Simulation summary

formula	space group	case	lab value	theory	remark	result
MnCoNi6	P4/mmm	-	-	PET-OMat-S (machine-learned potential)	-	C44 129.3 GPa
HfRhGe	P-62m	biaxially strained by -2% in the (0001) plane	unstrained HfRhGe (P-62m): a = 6.591, c = 3.882 Å (X-ray powder diffraction)	r²SCAN	-	unit-cell parameter a 6.438 Å; cell length c 3.998 Å; density 12.29 g/cm3; mean nearest-neighbour (NN) spacing 2.579 Å; shortest Rh–neighbor distance in the first coordination shell 2.471 Å; longest Rh–neighbour distance in the first coordination sphere 3.127 Å
cubic SrHfO3	-	under 4.5 GPa	-	DFT-LDA	-	V/N 13.1 Å3/atom
InBN2	Amm2	-	-	rev-vdW-DF2	-	calculated energy gap 1.04 eV
SnSe	-	isolated sheet	-	GGA-PBEsol	-	E_vac − E_VBM 4.21 eV
AlBN2	R3m	-	-	SevenNet-l3i5 (machine-learned potential)	-	V/N 8.4 Å3/atom
InAlO3	C2/m	-	-	SevenNet-0 (machine-learned potential)	-	V/N 11.3 Å3/atom
Co3RuSi8	Pmmm	-	-	PET-OMat-S (machine-learned potential)	-	V/N 13.6 Å3/atom
PtNi2	P-3m1	-	-	SevenNet-l3i5 (machine-learned potential)	-	formation enthalpy 0.01 eV/atom
Ni3Sn2Sb2	C2/m	+2% biaxial strain in the (001) plane	-	PET-OMat-S (machine-learned potential)	-	V/N 18.8 Å3/atom
MnZnTe2	Cm	biaxially strained by +0.75% in the (010) plane	-	DFT-LDA	-	maximum site-projected spin moment 4.587 μB
fcc Ag	-	-	-	DFT-LDA	-	N(E) within ~0.2 eV of E_F 0.264 states/eV per atom; average Fermi velocity 14.19 10⁵ m/s
SnPb	Fm-3m	-	-	PET-OMat-S (machine-learned potential)	-	C11 87.16 GPa; C12 15.33 GPa; C44 -0.19 GPa
ordered Si0.5Ge0.5	P-6m2	biaxially strained by +1.6% in the (10-10) plane	-	DFT-LDA	-	ΔE vs. the undeformed cell 6.272 meV per atom; mean in-plane stress (negative in compression) 2.949 GPa
Li7TaO6	R3	under uniaxial strain of -1.5% in the [0001] direction	-	GGA-PBE	-	calculated E_g^dir 4.848 eV
Ni4MgGa	P-6m2	under 10 GPa	-	GGA-PBEsol	-	N(E) within ~0.2 eV of E_F 0.688 states/eV per atom
Sn4S2SeTe	Pm	-	-	rev-vdW-DF2	-	average distance from the Sn site to its first coordination shell 2.773 Å
Pb2ZrTiO6	P4/mmm	-	-	revPBE	doubtful	hole eff. mass (directional harmonic avg.) 1.701 mₑ
Li2NbBiO6	R3	-	-	DFT-LDA	-	average electron effective mass 0.61 mₑ
Pd3Pb2S2	R-3m	-2% uniaxial strain along [11-20]	-	GGA-PBE	-	V/N 21.5 Å3/atom
In2CO	R3m	-	-	SevenNet-l3i5 (machine-learned potential)	-	Voigt–Reuss–Hill shear modulus 43.16 GPa; Hill Young's modulus E_H 113.0 GPa; C11 185.5 GPa; C12 86.93 GPa; C13 52.27 GPa; C33 147.4 GPa
ordered Mg0.75Zn0.25O	R-3m	biaxially strained by -1% in the (0001) plane	-	rigid-ion Morse (force field)	-	ΔE vs. the undeformed cell 2.149 meV per atom; mean in-plane stress (negative in compression) -3.725 GPa
VO2	Fm-3m	-	-	PET-OMat-S (machine-learned potential)	-	relative energy E_rel (reference: I4/m structure) 157.2 meV per atom
Sc2Ge2Te5	P-3m1	biaxially strained by +3% in the (0001) plane	-	rev-vdW-DF2	-	ε_zz (z normal to the (0001) plane) -2.151 %